Simulation summary

formula & symmetry & case & method & remark & highest Γ-point phonon frequency [cm⁻¹] & observed \\
\hline
3R-TaS$_{2}$ & - & +2% biaxial strain in the (0001) plane, other dimensions held & HSE06+D3(BJ) & without LO-TO splitting & 417 & unstrained TaS2 (2H, P63/mmc): highest zone-centre phonon = 400 cm⁻¹ (Raman spectroscopy) \\
orthorhombic ordered Ba$_{0.5}$Sr$_{0.5}$PbO$_{3}$ & No. 44 & - & HSE06 & without LO-TO splitting & 651 & - \\
trigonal ordered Hg$_{0.25}$Cd$_{0.75}$S$_{0.5}$Te$_{0.5}$ & No. 156 & - & SG4 & without LO-TO splitting & 274 & - \\
3R-NbS$_{2}$ & No. 160 & +4.5% shear strain between [11-20] and [0001] & r²SCAN+D3(BJ) & without LO-TO splitting & 393 & unstrained NbS2 (3-layer polytype, R3m): highest zone-centre phonon = 450 cm⁻¹ (Raman spectroscopy) \\
Ti6PdIn & Pm-3 & - & r²SCAN & without LO-TO splitting & 316 & - \\
Cd6S2SeTe3 & P3m1 & - & PBEsol & without LO-TO splitting & 274 & - \\
tetragonal ordered MgSe$_{0.2}$Te$_{0.8}$ & No. 119 & on the lattice of Mg5STe4 & r²SCAN & without LO-TO splitting & 301 & - \\
tetragonal Ag1 Al1 Ni2 O4 & No. 121 & - & BEEF-vdW & doubtful: the cells may differ in a second way, such as a distortion that only some of them made, so their differences needn't come from the stated change; without LO-TO splitting & 687 & - \\
orthorhombic ordered Ge$_{0.8}$Sn$_{0.2}$S$_{0.6}$Se$_{0.4}$ & No. 44 & - & PET-OMAD-S (machine-learned potential) & without LO-TO splitting & 257 & - \\
MgPt2Ga & I4/mmm & - & PBEsol & without LO-TO splitting & 308 & - \\
trigonal N4 Ru1 W3 & No. 164 & - & PET-MAD-S 1.6 (machine-learned potential) & without LO-TO splitting & 559 & - \\
trigonal Br6 Cd1 Cs1 Lu1 & No. 149 & - & MACE-MPA-0 (machine-learned potential) & without LO-TO splitting & 168 & - \\
cubic Au1 Br1 Na2 & No. 225 & - & vdW-DF3-opt2 & without LO-TO splitting & 143 & - \\
rhombohedral Cd1 Pb4 S1 Te4 & No. 166 & at 8 GPa & r²SCAN & without LO-TO splitting & 220 & - \\
rhombohedral ordered In$_{0.6}$Al$_{0.4}$P$_{0.8}$Sb$_{0.2}$ & No. 160 & on the lattice of In3Ga2P4Sb & PBEsol & without LO-TO splitting & 415 & - \\
tetragonal Co1 Cu5 & No. 123 & - & r²SCAN & without LO-TO splitting & 264 & - \\
tetragonal Bi3 O2 S3 & No. 139 & - & r²SCAN+D3(BJ) & without LO-TO splitting & 531 & - \\
trigonal C6 Mo1 Si5 & No. 156 & - & PBEsol & without LO-TO splitting & 884 & - \\
In2Al2N3As & Cmm2 & at 3 GPa & PBEsol & without LO-TO splitting & 626 & - \\
monoclinic Ca1 O5 Zn4 & No. 12 & - & PBEsol & without LO-TO splitting & 518 & - \\
tetragonal Ru3 Ti2 Y1 & No. 123 & - & HSE06 & without LO-TO splitting & 370 & - \\
orthorhombic C1 Ge3 Si2 & No. 44 & - & GFN1-xTB (tight binding) & without LO-TO splitting & 497 & - \\
trigonal Ga1 In1 Te1 & No. 156 & +2% uniaxial strain along [0001] & r²SCAN & without LO-TO splitting & 136 & - \\
orthorhombic Ba1 Cu1 Se3 Y1 & No. 63 & -2% biaxial strain in the (001) plane & r²SCAN & without LO-TO splitting & 210 & - \\
Cs4Na2Li2TeSe3 & Fmm2 & - & PET-OMat-S (machine-learned potential) & without LO-TO splitting & 264 & - \\
tetragonal Co2 Sn2 Sr1 & No. 139 & - & PBEsol & without LO-TO splitting & 249 & - \\
CaZrN2 & P4/nmm & - & r²SCAN & without LO-TO splitting & 755 & - \\
FeSi-type MnSi & - & +2.25% biaxial strain in the (001) plane & PBEsol & without LO-TO splitting & 462 & unstrained MnSi (B20 cubic, P213): highest zone-centre phonon = 450.9 cm⁻¹ (single crystal, 40 K, inelastic neutron scattering) \\
tetragonal C1 Co1 Mg1 Ni2 & No. 123 & - & PET-OMat-S (machine-learned potential) & without LO-TO splitting & 620 & - \\
hexagonal Cu3 Ir2 Pt1 & No. 187 & +2.25% biaxial strain in the (0001) plane & r²SCAN & without LO-TO splitting & 238 & - \\
orthorhombic O3 Sn1 Zn1 & No. 38 & on the lattice of ZnGeO3 & MACE-MPA-0 (machine-learned potential) & without LO-TO splitting & 793 & - \\
orthorhombic ordered CdS$_{0.4}$Se$_{0.4}$Te$_{0.2}$ & No. 44 & - & PBEsol & without LO-TO splitting & 264 & - \\